DFT results

[HSE06@PBE] hexagonal ordered GaTe0.5Se0.5 (P63mc), 2D sheet, layer number N = 1: calculated band gap = 1.93 eV; vs measured: GaTe0.5Se0.5 (alloy, monoclinic, C2/m): band gap = 1.8 eV (nanostructure, photoluminescence)
[DFT (LDA)] 8H-SiC (P63mc): calculated widest band gap in the vicinity of the Fermi level = 1.730 eV, calculated E_LUMO − E_HOMO = 1.730 eV; vs measured: band gap = 2.86 eV (8H, indirect, exciton gap)
[DFT (PBEsol)] MoSSe, 2D sheet: ionization potential = 5.62 eV
[DFT (PBEsol)] InAlGa3N5 (P2/m): excess enthalpy over a mechanical mixture of R-3m InAl4N5 and R-3m InGa4N5 = 11.66 meV per atom
[PBE+D3(BJ)] orthorhombic ReMoS4 (Pmma), 2D sheet, layer count 2: energy of cleavage = 0.60 J/m²
[DFT (PBE)] ordered Hf0.5Zr0.25Ti0.25S2, 2D sheet: calculated widest band gap in the vicinity of the Fermi level = 0.628 eV, calculated E_LUMO − E_HOMO = 0.628 eV
[SevenNet-l3i5 (machine-learned potential)] tetragonal KO4Br (I41/a): E_form = -0.39 eV atom⁻¹; vs measured: KO4Br (Pnma): formation enthalpy = -287.61 kJ/mol (single crystal, 298 K)
[DFT (PBEsol)] FeCoO2 (P4/mmm) (remark: not the ground state; without LO-TO splitting): top zone-centre optical mode = 433 cm^-1
[HSE06@PBE] (100) tetragonal ordered Sn0.5Si0.5O2 surface (I-4), 7.9 Å thick film: ionization potential = 9.76 eV
[MACE-MPA-0 (machine-learned potential)] (10-10) ε-TiO surface, 15.6 Å thick film: surface energy per unit area = 1.14 J/m²
[DFT (PBE)] orthorhombic CdSeO4 (Cmcm): volume = 15.1 Å^3/atom
[DFT (PBEsol)] (100) orthorhombic BiFeI surface (Pmn21), 5.6 Å thick film: calculated band gap = 0.00 eV